optB88-vdW predicts that NbWS3Se (C2/m) (-1.5% biaxial strain in the (100) plane) has a calculated band gap of 0.00 eV.
GGA-PBE predicts that orthorhombic AlHf2NbO8 (aluminum hafnium niobium oxide) (Cmm2, No. 35) (remark: doubtful) has a m_e* of 1.12 m_e.
rigid-ion Morse (force field) predicts that rhombohedral Ge2 Mg1 O6 Zn1 (R3, No. 146) has a C44 of 59.90 GPa, a ν (Hill average) of 0.296, a v_L (polycrystal) of 7.431 km s⁻¹, an isotropic aggregate V_S of 4.003 km s⁻¹ and an elastic Debye temperature θ_D of 621.2 K.
r²SCAN gives orthorhombic intermetallic ZrVW (Imma, No. 74) a density of states within about 0.2 eV of the Fermi energy of 1.177 states/eV per atom.
LDA predicts that tetragonal CdSnO2 (cadmium tin oxide) (P4mm, No. 99) (lattice fixed to that of CaSnO2) has a calculated E_g^dir of 0.979 eV.
GGA-PBE gives LaB6 (Pm-3m) (on the lattice of SrB6) a density of states within about 0.2 eV of the Fermi energy of 0.136 states/eV per atom.
PBE0@PBE gives tetragonal C3 Si2 Sn1 (I-4m2, No. 119) a calculated band gap of 2.56 eV.
LDA predicts that hexagonal ordered Sc0.5Al0.5N (P-6m2, No. 187) (sheared by +1.5% between the [1-100] and [0001] axes) has an average nearest-neighbor distance of 2.018 Å, a shortest bond length from Sc to its first coordination sphere of 2.018 Å and a maximum distance from Sc to its first-shell neighbors of 2.151 Å.
In the lab, Pd (Fm-3m) shows a volume of 14.71 Å³/atom (diffraction). vdW-DF gives face-centered cubic palladium an average volume per atom of 16.3 Å3/atom.
LDA gives hcp rhenium (P63/mmc, No. 194) (P = 10 GPa) a density of states within about 0.2 eV of the Fermi energy of 0.812 states/eV per atom and an average Fermi velocity of 5.940 10⁵ m/s.
GGA-PBE gives hexagonal Hf3Ta2WN6 (hafnium tantalum tungsten nitride) (P-6, No. 174) (+3.6% uniaxial deformation along [1-100]) a density of states within about 0.4 eV of the Fermi energy of 0.242 states/eV per atom, a strain energy of 17.28 meV/atom and an axial stress under uniaxial loading (tensile positive) of 12.88 GPa.
GGA-PBE predicts that orthorhombic Ba2WO5 (barium tungsten oxide) (Pnma, No. 62) has an average volume per atom of 16.0 Å3/atom.
LDA predicts that rhombohedral Ge1 N4 Si2 (R3m, No. 160) ((11-20)-plane biaxial strain: +1.2%) has an ε_⊥ (normal to the (11-20) plane) of -0.415 %.
GGA-PBE gives rhombohedral Cd1 Pb1 S1 Te1 (R3m, No. 160) a formation energy per atom of -0.40 eV atom⁻¹.
GGA-PBEsol gives hexagonal intermetallic MnFeGa (P63/mmc, No. 194) an average volume per atom of 12.3 Å3/atom.
GGA-PBEsol gives cubic intermetallic Mo6CoPt (Pm-3, No. 200) a density of states within about 0.2 eV of the Fermi energy of 1.145 states/eV per atom and a spin polarization near the Fermi level of -21.16 %.
GGA-PBEsol predicts that rhombohedral BaHgF4 (barium mercury fluoride) (R-3m, No. 166) (lattice fixed to that of BaCdF4) has an average nearest-neighbor distance of 2.414 Å and a Hg-site bond length averaged over the 8 nearest neighbours of 2.436 Å.
PET-MAD-S 1.6 (machine-learned potential) predicts that tetragonal Ba2ZrTiO6 (barium zirconium titanium oxide) (P4mm, No. 99) (+2% strain along [100], no Poisson relaxation) (remark: without LO-TO splitting) has an ω_max(Γ) of 715 1/cm.
GGA-PBE predicts that a sheet of Bi2 Ge1 S2 Te2 (+1.6% in-plane uniaxial strain perpendicular to the shortest lattice vector) (remark: doubtful) has an electron affinity χ of 4.88 eV.
GGA-PBE gives rhombohedral intermetallic Co2CuAl2 (R-3m, No. 166) a density of states within about 0.2 eV of the Fermi energy of 1.093 states/eV per atom, a spin polarization near the Fermi level of -57.84 % and a max. atomic spin moment m_s of 1.321 μB.
GGA-PBEsol gives rhombohedral Ga1 In6 Se1 Te6 (R3m, No. 160) a density of states within about 0.4 eV of the Fermi energy of 0.402 states/eV per atom.
r²SCAN gives a sheet of SnCdTe2 an average nearest-neighbor distance of 2.832 Å, a thickness excluding van der Waals radii of 3.739 Å, an a-axis length of 4.326 Å, a lattice parameter b of 11.35 Å and a Te-site bond length averaged over the 3 nearest neighbours of 2.872 Å.
GGA-PBE predicts that monoclinic KFeSe2 (potassium iron selenide) (C2/c, No. 15) (remark: not the ground state) has an a-axis length of 7.337 Å, a lattice parameter b of 11.69 Å, a cell length c of 5.600 Å, a density of 3.784 g cm⁻³, an average nearest-neighbor distance of 2.618 Å and a lattice parameter β (conventional cell) of 112.5 °.
GGA-PBEsol predicts that VMnZn6 (P4/mmm) (-0.8% biaxial strain in the (001) plane) (remark: doubtful) has an average volume per atom of 13.0 Å3/atom.
LDA predicts that ScBN2 (Pmmn) has a density of states within about 0.2 eV of the Fermi energy of 0.167 states/eV per atom.
PET-OMat-S (machine-learned potential) gives tetragonal CdSnN2 (cadmium tin nitride) (P-4m2, No. 115) a formation energy per atom of 0.21 eV atom⁻¹.
rVV10 gives trigonal Mo3 Se2 Te6 W1 (P3m1, No. 156) ((0001)-plane biaxial strain: +1.2%) an average volume per atom of 25.7 Å3/atom.
r2SCAN+D3(BJ)-ATM gives monoclinic As3 In6 P1 Sb2 (Cm, No. 8) an average volume per atom of 24.8 Å3/atom.
PET-OMat-S (machine-learned potential) gives tetragonal SnWO5 (tin tungsten oxide) (I4mm, No. 107) an average volume per atom of 19.3 Å3/atom.
PET-OMAD-S+D3(BJ) (machine-learned potential) predicts that monoclinic ordered Zr0.5Ti0.5I4 (P2, No. 3) has a bulk modulus B of 19 GPa.
GGA-PBEsol gives rhombohedral intermetallic Ta2Mo4Co7 (R3m, No. 160) a magnetic moment per atom of 0.04 μB per atom.
PET-MAD-S 1.6 (machine-learned potential) predicts that monoclinic Ge1 O6 Si2 (C2, No. 5) has an average volume per atom of 13.0 Å3/atom.